With PET-OMAD-S (machine-learned potential), we obtain for rhombohedral ZnHg₆SeTe₆ (space group R3m, No. 160) (biaxial ε∥ = +2%, (0001) plane) a volume of 33.6 Å³ per atom.

Calculations on MgZnO2 (space group P3m1) (+2.4% uniaxial strain along [0001]) with DFT-PBE yield a volume of 12.4 Å³ per atom.

With DFT (LDA), we obtain for cubic GeCoSi (space group F-43m, No. 216) a volume of 13.1 Å³ per atom.

Calculations on trigonal SnTaSi (space group P3₂12, No. 153) with DFT-PBEsol yield a volume of 17.3 Å³ per atom.

Calculations on MgHfOs2C4 (space group P4mm) with DFT-PBE yield a volume of 12.1 Å³ per atom.

Calculations on trigonal GaInPAs (space group P3m1, No. 156) with optB88-vdW yield a volume of 25.5 Å³ per atom.

Calculations on CuPt-ordered Ga2PAs (space group R3m) (+1.5% biaxial strain in the (11-20) plane) with GFN1-xTB (tight binding) yield a volume of 23.7 Å³ per atom.

Calculations on ZrMg3 (space group Pm-3m) with DFT-PBE (remark: doubtful) yield a volume of 22.1 Å³ per atom.

Calculations on C49 titanium disilicide (space group Cmcm, No. 63) (biaxial ε∥ = -0.75%, (001) plane) with DFT-PBEsol yield a volume of 13.8 Å³ per atom. Measurements on unstrained TiSi2 (Fddd) find a volume of 14.14 Å³/atom (diffraction).

Calculations on cubic rubidium auride (space group Pm-3m, No. 221) with CHGNet 0.3.0 (machine-learned potential) yield a volume of 37.2 Å³ per atom. As measured, RbAu (Pm-3m) has a volume of 34.64 Å³/atom (diffraction).

With DFT-PBE, we obtain for Cu2ZnHfO4 (space group P-3m1) a volume of 13.0 Å³ per atom.

Calculations on BiInGa2O6 (space group P-3m1) with DFT-PBE yield a volume of 13.2 Å³ per atom.